* CaIrO3 [Cmcm]: B3LYP lattice constant a 3.196 Å, lattice constant b 9.974 Å, lattice constant c 7.299 Å [observed: a = 3.136, b = 9.882, c = 7.299 Å (205 K, diffraction, on the paper's own axes)]
* ThO2 [Fm-3m]: DFT-LDA lattice constant a 5.522 Å [observed: a = 5.59 Å (cubic)]
* Nb$_5$Ge$_3$ [No. 140]: DFT (PBEsol) lattice constant a 10.120 Å, lattice constant c 5.100 Å [observed: a = 10.14, c = 5.15 Å (W5Si3 type, phase composition given as NbGe0.54)]
* bismuth oxyselenide [No. 139]: DFT (PBE) lattice constant a 3.926 Å, lattice constant c 12.408 Å [observed: a = 3.88, c = 12.16 Å (tetragonal layered)]
* zinc-blende copper(I) fluoride: vdW-DF3-opt2 lattice constant a 4.819 Å
* magnesium ferrite [No. 74]: B3LYP lattice constant a 5.953 Å, lattice constant b 5.962 Å, lattice constant c 8.401 Å
* Nb$_5$Ga$_3$ [No. 140]: HSEsol lattice constant a 10.226 Å, lattice constant c 5.006 Å [observed: a = 10.306, c = 5.07 Å (W5Si3 type)]
* YCd4O(BO3)3 [Cm]: MS2 lattice constant a 7.908 Å, lattice constant b 15.680 Å, lattice constant c 3.493 Å, cell angle β 100.01 degrees
* spinel zinc manganite: PBE+D3 lattice constant a 5.709 Å, lattice constant c 9.338 Å [observed: a = 8.087 Å (spinel, face-centred spinel cell)]
* PrAs [Fm-3m]: MS2 lattice constant a 6.032 Å [observed: a = 6 Å (NaCl type (B1))]
* Co3S4 [Fd-3m]: AM05 lattice constant a 9.140 Å [observed: a = 9.399 Å (cubic)]
* Ru2TiSi [Fm-3m]: PBE+D3 lattice constant a 5.935 Å [observed: a = 5.96 Å (L2_1, powder, XRD Rietveld refinement)]
* HfRh [No. 221]: BEEF-vdW lattice constant a 3.278 Å [observed: a = 3.227 Å (experimental value quoted from Pearson's Handbook)]
* tetragonal sodium thiophosphate: r2SCAN+rVV10 lattice constant a 6.870 Å, lattice constant c 7.051 Å [observed: a = 6.952, c = 7.076 Å (tetragonal, diffraction)]
* Na$_2$ZnGe$_2$S$_6$ [No. 9]: SCAN lattice constant a 7.261 Å, lattice constant b 12.342 Å, lattice constant c 11.498 Å, cell angle β 100.43 degrees
* CeMoO$_4$Cl [No. 7]: revPBE+D3 lattice constant a 9.582 Å, lattice constant b 5.845 Å, lattice constant c 7.761 Å, cell angle β 90.10 degrees
* dimorphite (tetraarsenic trisulfide): rev-vdW-DF2 lattice constant a 9.034 Å, lattice constant b 7.965 Å, lattice constant c 10.227 Å [observed: a = 11.21, b = 9.9, c = 6.58 Å (diffraction, on the paper's own axes)]
* tetragonal CeC2 [I4/mmm]: RPBE lattice constant a 3.812 Å, lattice constant c 6.352 Å [observed: a = 3.877, c = 6.485 Å (α, tetragonal CaC2 type)]
* alabandite (manganese sulfide): HSE06+D3 (remark: D3 may have made this false) lattice constant a 5.114 Å [observed: a = 5.223 Å (rock salt, 298 K, X-ray diffraction)]
* La$_{10}$OSe$_{14}$ [No. 142]: BLYP lattice constant a 16.328 Å, lattice constant c 21.686 Å [observed: a = 15.888, c = 21.014 Å (153 K, diffraction)]
* zircon-type lutetium phosphate [No. 141]: hybrid DFT (HSE06) lattice constant a 6.827 Å, lattice constant c 5.952 Å [observed: a = 6.785, c = 5.947 Å (xenotime, single crystal, single-crystal X-ray diffraction)]
* HgF [I4/mmm]: DFT (PBE) lattice constant a 3.895 Å, lattice constant c 10.894 Å [observed: a = 3.66, c = 10.9 Å (calomel type (D3_1))]
* chalcopyrite copper gallium diselenide [No. 122]: BEEF-vdW lattice constant a 5.733 Å, lattice constant c 11.342 Å [observed: a = 5.61, c = 11 Å (chalcopyrite, 298 K)]
* BiSeI [Pnma]: vdW-DF3-opt2 lattice constant a 8.711 Å, lattice constant b 4.224 Å, lattice constant c 10.613 Å [observed: a = 8.707, b = 4.22, c = 10.584 Å (on the paper's own axes)]
* dwornikite (NiSO$_4$·H$_2$O): B3LYP lattice constant a 6.823 Å, lattice constant b 7.771 Å, lattice constant c 7.532 Å, cell angle β 115.90 degrees [observed: a = 6.829, b = 7.605, c = 7.463 Å (monoclinic kieserite type (alpha), single crystal, 293 K, C2/c setting, single-crystal XRD, on the paper's own axes)]
* xenotime YPO4 [I41/amd]: DFT (r2SCAN) lattice constant a 6.904 Å, lattice constant c 6.026 Å [observed: a = 6.885, c = 5.982 Å]
* gray As [R-3m]: revPBE (remark: it relaxed far from the starting structure) lattice constant a 3.636 Å, lattice constant c 24.272 Å [observed: a = 3.76, c = 10.555 Å (arsenic structure, 299 K, X-ray diffraction)]
* pyrochlore Y2Ti2O7 [Fd-3m]: MS2 lattice constant a 10.089 Å [observed: a = 10.09 Å (pyrochlore, X-ray diffraction)]
* kyawthuite (bismuth antimonate): rVV10 lattice constant a 12.177 Å, lattice constant b 5.028 Å, lattice constant c 5.579 Å, cell angle β 106.24 degrees [observed: b = 4.878 Å (single crystal, single-crystal XRD, on the paper's own axes)]
* α-zinc phosphide: DFT (PBEsol) lattice constant a 7.987 Å, lattice constant c 11.218 Å [observed: a = 8.097, c = 11.45 Å (tetragonal)]
* InSb2S4Cl [C2/m]: DFT (r2SCAN) lattice constant a 20.287 Å, lattice constant b 3.862 Å, lattice constant c 11.787 Å [observed: a = 19.877, b = 3.852, c = 11.484 Å (293 K, X-ray diffraction, on the paper's own axes)]
* YAg [Pm-3m]: vdW-DF2 lattice constant a 3.722 Å [observed: a = 3.62 Å (CsCl type, 298 K)]